DFT results

C5H4 (C2/m, #12) by r2SCAN+rVV10 => V/N 5.8 Å³/atom
MgAl4B (P6/mmm, #191) by r2SCAN => V/N 16.4 Å³/atom
LiAgI2 (P4/mmm, #123) by r2SCAN => V/N 28.4 Å³/atom
LaRhGe (P213, #198) by r2SCAN => V/N 22.7 Å³/atom
stannite Cu2ZnSiTe4 (I-42m, #121) by HSE06 => V/N 26.9 Å³/atom
Zn8BN (P3m1, #156) by PBEsol => V/N 13.7 Å³/atom
PdRhO2 (P63/mmc, #194) by r2SCAN => V/N 12.0 Å³/atom
MgGaGe (P4/nmm, #129) by r2SCAN => V/N 19.0 Å³/atom
CuC4N3 (P-1) by r2SCAN+D4 => V/N 13.7 Å³/atom
LaCoH3 (Pm-3m, #221) by r2SCAN => V/N 10.0 Å³/atom
MgAu2SnSe4 (I-4, #82) by r2SCAN+rVV10 => V/N 26.6 Å³/atom
MoOsB4 (P-6m2, #187) by r2SCAN => V/N 9.2 Å³/atom
L12 zirconium trialuminide by LDA => V/N 16.5 Å³/atom [experiment: ZrAl3 (I4/mmm): volume = 17.26 Å³/atom (diffraction)]
scandium orthoaluminate (ScAlO3) (R3m, #160) by r2SCAN => V/N 10.4 Å³/atom [experiment: ScAlO3 (Pnma): volume = 9.30 Å³/atom (diffraction)]
Cu2ZnB2Se5 (C2, #5) by HSE06 => V/N 18.1 Å³/atom
TiMo (Imma) by PBE => V/N 16.1 Å³/atom
Sb3O5F3 (P1, #1) by r2SCAN+D4 => V/N 14.1 Å³/atom
Zr2BSb (P63/mmc, #194) by r2SCAN+rVV10 => V/N 19.1 Å³/atom
NaSrTl2 (Fm-3m, #225) by PBEsol => V/N 29.3 Å³/atom
Bi4HgS2I2 (C2/m) by r2SCAN+D4 => V/N 35.3 Å³/atom
Pr4O5Se (Cm, #8) by r2SCAN => V/N 18.6 Å³/atom
B4P4N4Se3 (C2/m, #12) by r2SCAN => V/N 21.3 Å³/atom
Li2Zr2NbN4 (R-3m, #166) by r2SCAN => V/N 10.6 Å³/atom
antimony chloride oxide (SbOCl) (C2/m, #12) by r2SCAN => V/N 22.9 Å³/atom [experiment: SbOCl (P21/c): volume = 22.66 Å³/atom (diffraction)]
KNbTeS (P63mc, #186) by r2SCAN => V/N 24.0 Å³/atom
KBaSb (P-62m, #189) by HSE06 => V/N 43.3 Å³/atom
BaRuHgGe (P4/nmm, #129) by PBEsol => V/N 25.7 Å³/atom
SiBCP (R3m, #160) by r2SCAN => V/N 11.0 Å³/atom
BaThN2 (R-3m, #166) by r2SCAN => V/N 19.9 Å³/atom
NH4BF4 (F-43m, #216) by r2SCAN+rVV10 => V/N 11.7 Å³/atom [experiment: NH4BF4 (Pnma): volume = 9.38 Å³/atom (diffraction)]
BaGe3 (P63/mmc) by r2SCAN => V/N 25.8 Å³/atom
YNb4TcRu4 (P4/m, #83) by r2SCAN => V/N 16.5 Å³/atom